DFT results

VWTe4 in Cm was studied in r2SCAN+rVV10, where its density of states within about 0.2 eV of the Fermi energy equals 0.407 states/eV per atom. Within optB86b-vdW, SnAu5As2 in Immm is found to have a density of states within about 0.2 eV of the Fermi energy of 0.375 states/eV per atom. Within r²SCAN, Zr5NbC2As2 in Amm2 (remark: doubtful) is found to have a density of states within about 0.2 eV of the Fermi energy of 0.351 states/eV per atom. Hf3Y4 in I4/mmm was studied in LDA, where its density of states within about 0.2 eV of the Fermi energy equals 1.449 states/eV per atom. Pd5NiSi3 in I-4m2 (-1.5% uniaxial deformation along [100]) was studied in r²SCAN, where its density of states within about 0.2 eV of the Fermi energy equals 0.503 states/eV per atom, its strain energy Es equals 1.336 meV per atom and its tension-positive uniaxial stress equals -0.375 GPa. Within PBEsol+SOC, InNiCoSb in Pmma is found to have a density of states within about 0.2 eV of the Fermi energy of 0.749 states/eV per atom, a highest spin moment of any atom of 0.714 Bohr magnetons and a largest single-atom μ_orb (magnitude) of 0.056 Bohr magnetons. Within LDA, SrPbZrVO6 in F-43m (on the lattice of SrCaZrVO6) is found to have a density of states within about 0.2 eV of the Fermi energy of 0.366 states/eV per atom, a spin polarization P close to the Fermi level of 44.96 % and a highest spin moment of any atom of 0.592 Bohr magnetons. Within r²SCAN, Ge7C in Pmm2 is found to have a density of states within about 0.2 eV of the Fermi energy of 0.050 states/eV per atom. Within r²SCAN, InLi2Ce in P4/mmm (+3% shear deformation between [001] and [100]) is found to have a density of states within about 0.2 eV of the Fermi energy of 1.153 states/eV per atom, an average electron speed at the Fermi level of 2.471 10⁵ m/s, a strain energy Es of 2.110 meV per atom and a τ of 1.054 GPa. NiFe3Ta2 in R-3m (120° spin configuration) was studied in SOGGA, where its density of states within about 0.2 eV of the Fermi energy equals 1.571 states/eV per atom, its highest spin moment of any atom equals 0.671 Bohr magnetons and its energy difference E − E(ferromagnetic start) equals 95.59 meV per Fe atom. Au3Ta in Pmmn was studied in HSE, where its density of states within about 0.2 eV of the Fermi energy equals 0.227 states/eV per atom. W5Nb3 in Im-3m was studied in MS-PBEl, where its density of states within about 0.2 eV of the Fermi energy equals 0.462 states/eV per atom. Hg2Y3 in P4/mmm (at 6 GPa) was studied in GGA-PBEsol, where its density of states within about 0.2 eV of the Fermi energy equals 1.251 states/eV per atom. A15 AuZr3 in Pm-3n was studied in OFR2, where its density of states within about 0.2 eV of the Fermi energy equals 1.046 states/eV per atom. Al3Ti2Hf2 in P6/mmm (+3% strain along the [1-100] axis, no transverse cell relaxation) was studied in SCAN+rVV10, where its density of states within about 0.2 eV of the Fermi energy equals 0.472 states/eV per atom, its strain energy Es equals 11.24 meV per atom and its tension-positive uniaxial stress equals 6.644 GPa. Within HSE12s, Ga4PdCo2Ir in R-3m is found to have a density of states within about 0.2 eV of the Fermi energy of 0.296 states/eV per atom, a spin polarization P close to the Fermi level of 6.72 % and a highest spin moment of any atom of 1.886 Bohr magnetons. Within r²SCAN, Ti2FeSi2 in Immm (+1.5% shear deformation between [001] and [010]) is found to have a density of states within about 0.2 eV of the Fermi energy of 0.685 states/eV per atom, a strain energy Es of 1.306 meV per atom and a τ of 2.030 GPa. CuNi2Ti3 in P-3m1 was studied in MVS, where its density of states within about 0.2 eV of the Fermi energy equals 1.254 states/eV per atom. Within GGA-PBEsol, BiZnAg in C2/m ((010) plane strained biaxially by -1.2%) is found to have a density of states within about 0.2 eV of the Fermi energy of 0.234 states/eV per atom, a strain energy Es of 1.789 meV per atom and a direction-averaged in-plane stress σip (positive for tension) of -1.061 GPa. Co3Cr5 in Cmmm was studied in rVV10 (remark: doubtful), where its density of states within about 0.2 eV of the Fermi energy equals 1.023 states/eV per atom, its spin polarization P close to the Fermi level equals 29.71 % and its highest spin moment of any atom equals 0.704 Bohr magnetons. Ni2PtCoSi4 in I4mm (under biaxial strain of +2.4% in the (001) plane, other dimensions fixed) was studied in HSE, where its density of states within about 0.2 eV of the Fermi energy equals 0.199 states/eV per atom, its strain energy Es equals 17.54 meV per atom and its direction-averaged in-plane stress σip (positive for tension) equals 9.443 GPa. Within GGA-PBEsol, CuAg7 in P4/mmm (under biaxial strain of +2% in the (110) plane, other dimensions fixed) is found to have a density of states within about 0.2 eV of the Fermi energy of 0.284 states/eV per atom, a strain energy Es of 9.238 meV per atom and a direction-averaged in-plane stress σip (positive for tension) of 4.687 GPa. Within r²SCAN, In2CoSi2 in C2/m is found to have a density of states within about 0.2 eV of the Fermi energy of 0.464 states/eV per atom. Au2Ta in Immm was studied in r²SCAN, where its density of states within about 0.2 eV of the Fermi energy equals 0.365 states/eV per atom and its average electron speed at the Fermi level equals 5.078 10⁵ m/s. Heusler Pd2MnSb in Fm-3m was studied in GGA-PBEsol, where its density of states within about 0.2 eV of the Fermi energy equals 0.434 states/eV per atom, its average electron speed at the Fermi level equals 5.380 10⁵ m/s, its spin polarization P close to the Fermi level equals -16.39 % and its highest spin moment of any atom equals 3.913 Bohr magnetons. When it is measured, the ordered moment is 4.4 μB (for Mn, magnetic and neutron diffraction study). Within LDA, WTaZr in Imma is found to have a density of states within about 0.2 eV of the Fermi energy of 1.114 states/eV per atom. Ni3Ba in R-3m ((0001) plane strained biaxially by -3%) was studied in AM05, where its density of states within about 0.2 eV of the Fermi energy equals 0.918 states/eV per atom and its average electron speed at the Fermi level equals 2.760 10⁵ m/s. BaInP in P63/mmc was studied in rev-vdW-DF2, where its density of states within about 0.2 eV of the Fermi energy equals 0.469 states/eV per atom. Pt3TeSSe4 in P3m1 was studied in r²SCAN, where its density of states within about 0.2 eV of the Fermi energy equals 0.213 states/eV per atom. cubic titanium(IV) carbide (+0.5% uniaxial deformation along [110]) was studied in GGA-PBEsol, where its density of states within about 0.2 eV of the Fermi energy equals 0.150 states/eV per atom, its strain energy Es equals 0.317 meV per atom, its tension-positive uniaxial stress equals 2.150 GPa and its average electron speed at the Fermi level equals 5.557 10⁵ m/s. BiLaO2 in R-3m was studied in HSE, where its density of states within about 0.2 eV of the Fermi energy equals 0.124 states/eV per atom. NbTi5C2 in Pm was studied in AM05, where its density of states within about 0.2 eV of the Fermi energy equals 0.738 states/eV per atom.